Simulation summary

- CuIn2 in Fm-3m, cubic: LAK V/N 22.5 Å^3/atom
- NaRhSe2 in R3m: r²SCAN (remark: doubtful: two programs disagree under PBEsol) direction-averaged hole mass mh (harmonic mean) 1.823 m_0
- AlNbO4 (aluminum niobate) in I-4m2, tetragonal: PET-OMat-S (machine-learned potential) C44 46.44 GPa, ν_VRH 0.337, longitudinal sound speed in the polycrystalline material 7.691 km s⁻¹, transverse elastic wave velocity in the polycrystal 3.813 km s⁻¹, elastic-constant Debye temperature TD 557.9 K
- B8 aluminum arsenide, ε_biax = -2.4% in the (0001) plane: LDA (remark: doubtful) energy relative to the unstrained structure 10.07 meV atom⁻¹
- wurtzite beryllium telluride, 2 GPa: HSE06 (remark: without LO-TO splitting) ω_max(Γ) 533 cm⁻¹ [measured: BeTe (F-43m): highest zone-centre phonon = 461 cm⁻¹ (film, Raman scattering)]
- tetragonal lead titanate, uniaxial [100] strain of +2%, laterally clamped: r²SCAN (remark: doubtful: two programs disagree under PBEsol) distance from oxygen to the closest atom in its first coordination shell 1.735 Å
- Pb2SnTa9 in C2/m, monoclinic: r²SCAN V/N 18.9 Å^3/atom
- VOBr (vanadium(III) oxybromide) in Pmmn, orthorhombic: r2SCAN+D3(BJ)-ATM magnetization M 0.67 μB per atom
- Ba3La3AlGa2Si3 in C2: PET-OMat-S (machine-learned potential) lowest optical phonon frequency at Γ (imaginary shown as negative) 50.37 cm⁻¹
- MgZn3Te4 in P-43m, +1.5% biaxial strain in the (110) plane: GW (G0W0@PBE) calculated electronic band gap 2.03 eV [measured: unstrained MgZn3Te4 (alloy, F-43m): band gap = 2.4 eV (UV-vis-NIR transmittance)]
- CsHSe in P21/m, monoclinic: r2SCAN+D3(BJ)-ATM V/N 33.2 Å^3/atom
- AgCu2InSn8 in I4/mmm, tetragonal: TM (remark: doubtful: it includes the strain energy of another functional's geometry) E_form 0.02 eV/atom
- ordered Cd0.75Zn0.25S0.75Te0.25 in P3m1, trigonal: optB88-vdW E_form -0.67 eV/atom
- ordered InGaS2.5Se0.5 in C2, monoclinic, uniaxial strain ∥ [100]: -4.5%: HSE06 longest In–neighbour distance in the first coordination sphere 2.875 Å, mean lateral strain ε_lat 1.685 %
- Ca2Si in Fm-3m, +3% uniaxial strain along [001]: r²SCAN calculated density 1.910 g/cc, average distance from each atom to its closest neighbor 3.127 Å, distance from calcium to the closest atom in its first coordination shell 3.127 Å, longest Ca–neighbour distance in the first coordination sphere 3.127 Å, mean lateral strain ε_lat -0.390 % [measured: unstrained Ca2Si (PbCl2 type, Pnma): density = 2.17 g/cm³]
- ScAlN2 in I41/amd: HSE06 calculated smallest direct gap 2.194 eV
- chalcopyrite CdSnP2 in I-42d, +4.5% shear strain between [001] and [100]: MACE-MPA-0 (machine-learned potential) energy relative to the unstrained structure 4.560 meV atom⁻¹, shear stress 1.240 GPa
- Ga2SiSnSr3 in Imm2, orthorhombic, shear strain of +0.75% between the [001] and [100] directions: PBEsol lowest optical phonon frequency at Γ (imaginary shown as negative) 57.25 cm⁻¹
- AgNbRu in P63/mmc, hexagonal, using the NbCuAg cell parameters: r2SCAN-L density of states N(E) averaged over approximately EF ± 0.2 eV 1.133 states/eV per atom
- ordered CaCuAs0.5Sb0.5 in P-6m2, hexagonal, ε_biax = -1.2% in the (10-10) plane: r²SCAN density of states N(E) averaged over approximately EF ± 0.2 eV 0.132 states/eV per atom, energy relative to the unstrained structure 2.505 meV atom⁻¹, average in-plane normal stress (+ tensile, − compressive) -1.578 GPa
- CaSi3Zn4 in P4/mmm, tetragonal: optB88-vdW V/N 17.9 Å^3/atom
- ordered MgPb2S1.5Se1.5 in Cm, monoclinic: HISS V/N 24.8 Å^3/atom
- InPS2Se2 in P1, triclinic: PET-MAD-S 1.6 (machine-learned potential) lowest optical phonon frequency at Γ (imaginary shown as negative) 62.33 cm⁻¹
- Pt2CuAl in Pmmm: LDA density of states N(E) averaged over approximately EF ± 0.2 eV 0.224 states/eV per atom, mean carrier speed at the Fermi energy 8.740 10⁵ m/s